Compound & Symmetry & Case & Functional & Remark & Result & observed \\
\hline
LiAl & Fd3̄m, no. 227 & at the lattice parameters of LiGa & SevenNet-l3i5 (machine-learned potential) & without LO-TO splitting & highest phonon wavenumber at q = 0 (without LO–TO splitting) 400 cm⁻¹ & - \\
InGa₃Al₂P₆ & P3m1, no. 156 & - & PET-OMAD-S (machine-learned potential) & - & compression modulus 77 GPa & - \\
Hg₂SeTe & P4̄m2, no. 115 & - & PET-OMat-S (machine-learned potential) & - & lowest zone-center optical phonon frequency (negative if imaginary) 19.54 cm⁻¹ & - \\
orthorhombic PbCl₂ & - & [100] axis strained uniaxially by +1.6% & SevenNet-l3i5 (machine-learned potential) & - & E_strained − E_unstrained 0.427 meV per atom; σ (uniaxial, tension positive) 0.299 GPa & - \\
HfZrO4 & Pc & - & PBE & - & volume 11.8 Å³/atom & - \\
FeCl₂ & - & two-dimensional crystal, at the lattice parameters of MgCl₂ & PBEsol & - & density of states within about 0.2 eV of the Fermi energy 0.943 states/eV per atom; spin polarization around the Fermi energy -100 %; largest atomic spin magnetic moment 3.431 μ_B & - \\
HfSiC₂ & P3m1, no. 156 & - & PBEsol & - & volume 13.0 Å³/atom & - \\
MgO & Fm3̄m, no. 225 & - & PET-OMAD-S (machine-learned potential) & - & compression modulus 163 GPa & bulk modulus 163.1 GPa (experimental value quoted from Sinogeikin and Bass) \\
Cs2LiGaI6 & P4/mmm & - & PET-MAD-S 1.6 (machine-learned potential) & - & E_form -1.29 eV/atom & - \\
AlSb & F4̄3m, no. 216 & biaxially strained by +3% in the (001) plane, cell otherwise fixed & GW (G0W0 from PBE) & - & calculated energy band gap 1.50 eV & unstrained AlSb (zincblende, F-43m): band gap 1.6 eV (0 K) \\
HfO₂ & P4₂/nmc, no. 137 & biaxial ε_∥ = +1%, (001) plane & PBE & without LO-TO splitting & highest phonon wavenumber at q = 0 (without LO–TO splitting) 630 cm⁻¹ & unstrained HfO2 (P21/c): highest zone-centre phonon 773 cm⁻¹ (Raman scattering) \\
CdZnSeTe & R3m, no. 160 & biaxial ε_∥ = +0.8%, (0001) plane & PET-MAD-S 1.6 (machine-learned potential) & - & lowest zone-center optical phonon frequency (negative if imaginary) 37.99 cm⁻¹ & - \\